Calculated properties

* BN, sulfur replacing nitrogen in a sheet, site fraction 1/16: PBEsol (remark: doubtful) ionization potential 2.92 eV
* Co4SiGe3 (R3), gallium replacing silicon, site fraction 1/4: PBE substitutional energy 0.41 eV
* MoVSTe3 (P3m1), neutral molybdenum-on-vanadium antisite defect, 24-atom supercell, referenced to the pure elements: PBE+D3(BJ) formation energy 0.32 eV
* TiVO4(100) surface (Cmmm), slab thickness = 6.5 Å: PET-OMat-S (machine-learned potential) surface energy σ 0.24 J m-2
* FeTi2S2Se2 (C2/m): PBEsol minimum distance between any two atoms 2.284 Å
* FeB(001) surface (Pnma), slab thickness = 7.9 Å: PBEsol work function Φ 4.85 eV; vs experimental value: FeB (Pnma): work function 3.6 eV
* PtSSe (P-3m1), two-dimensional crystal, number of layers: 4: PBE+D3(BJ) ionization potential 4.52 eV
* ZrPtS2Se2 (Pm): r2SCAN+D3(BJ) hole effective mass (harmonic mean over directions) 0.733 m₀
* CsAg3S2 (C2/m), (100) surface, 14.6 Å film: LDA (remark: doubtful: it includes the strain energy of another functional's geometry) surface energy σ 0.68 J m-2
* beta-MoSi2 (P6222), (0001) surface, 11.0 Å film: PBEsol work function Φ 4.28 eV; vs experimental value: MoSi2 (I4/mmm): work function 4.73 eV
* CuPt-ordered AlGaAs2 (R3m), (11-20) surface, 4.0 Å film: r2SCAN (remark: doubtful: it includes the strain energy of another functional's geometry) surface energy σ 0.63 J m-2
* 2H-WS2, two-dimensional crystal, number of layers: 3: PBE0@PBE EA 3.40 eV; vs experimental value: WS2 (R3m): electron affinity 3.62 eV (film, 1 layer, inverse photoemission with UPS)
* TaNb2V3N6 (P31m): LDA ΔEf -1.34 eV per atom
* MgZnO2 (P4/mmm): r2SCAN calculated Eg 2.34 eV; vs experimental value: Mg0.5Zn0.5O (alloy): band gap 4.5 eV (film, metastable solid solution)
* In2SeS(100) surface (Pmn21), slab thickness = 4.1 Å: HSE06@PBE calculated lowest direct band-gap energy E_dir 1.841 eV
* KBr (Pm-3m): PBE unit cell dimension a 4.041 Å, density 2.996 g/cm3, average distance from each atom to its closest neighbor 3.499 Å, average distance from K to its 8 nearest neighbors 3.499 Å; vs experimental value: KBr (rocksalt, Fm-3m): density 2.75 g/cm³
* GeSi2(100) surface (C2/m), H-passivated thin film, t = 5.9 Å: HSE06@PBE ionization potential 5.24 eV
* m-HfO2(010) surface, slab thickness = 5.2 Å: PBEsol average distance from each atom to its closest neighbor 1.963 Å, vertical distance between the film's topmost and bottommost nuclei 4.112 Å, minimum distance between any two atoms 1.913 Å
* In2GaAl3P6 (Cm), neutral P vacancy (site 4 of 4), 36-atom cell: PBE mean radial shift ⟨Δr⟩ of the defect's first neighbours (negative if inward) -0.201 Å, maximum change in position of a host atom 0.460 Å
* Ba3Cd2Sb4(010) surface (C2/m), slab thickness = 7.4 Å: PBE (remark: doubtful) work function Φ 3.32 eV
* BeZnS2 (P3m1), neutral beryllium-on-zinc antisite defect, 36-atom simulation cell, -3% equibiaxial strain parallel to (0001): PBE mean radial shift ⟨Δr⟩ of the defect's first neighbours (negative if inward) -0.167 Å, maximum change in position of a host atom 0.198 Å
* CoAuSi2 (Pmc21): PBE unit cell dimension a 3.484 Å, unit-cell parameter b 6.049 Å, c-axis lattice parameter 5.458 Å, density 9.011 g/cm3, average distance from each atom to its closest neighbor 2.330 Å, minimum distance between any two atoms 2.274 Å
* NaCrSe2(11-20) surface (R-3m), slab thickness = 5.6 Å: r2SCAN magnetic moment 0.75 Bohr magnetons per atom
* InYAl2N4 (P3m1), (11-20) surface, 6.8 Å film: MACE-MPA-0 (machine-learned potential) surface energy σ 0.90 J m-2
* hexagonal ReB2 (P63/mmc), iron replacing rhenium, site fraction 1/8: r2SCAN+SOC density of states N(E) averaged over approximately EF ± 0.4 eV 0.220 states/eV per atom
* WMoTe4 (Cm): PBE+D3(BJ) volume per atom 24.4 Å³/atom
* BaBiO2Br(100) surface (I4mm), slab thickness = 8.1 Å: HSE06 EA 2.56 eV
* cubic Ag2O (Pn-3m), (111) surface, 11.1 Å film: PBE surface energy σ 0.48 J m-2
* BaSr4(10-11) surface (R-3m), slab thickness = 10.9 Å: rev-vdW-DF2 (remark: doubtful) work function Φ 2.35 eV
* B2AsSb(11-20) surface (R3m), slab thickness = 7.2 Å: revTPSS ionization potential 4.98 eV
* Sc2AlInO6 (Cm): TPSS (remark: doubtful: it includes the strain energy of another functional's geometry) ΔEf -2.86 eV per atom
* Pt2Mo-type VNi2 (Immm): PET-OMat-S (machine-learned potential) volume per atom 11.4 Å³/atom; vs experimental value: volume 11.57 Å³/atom (diffraction)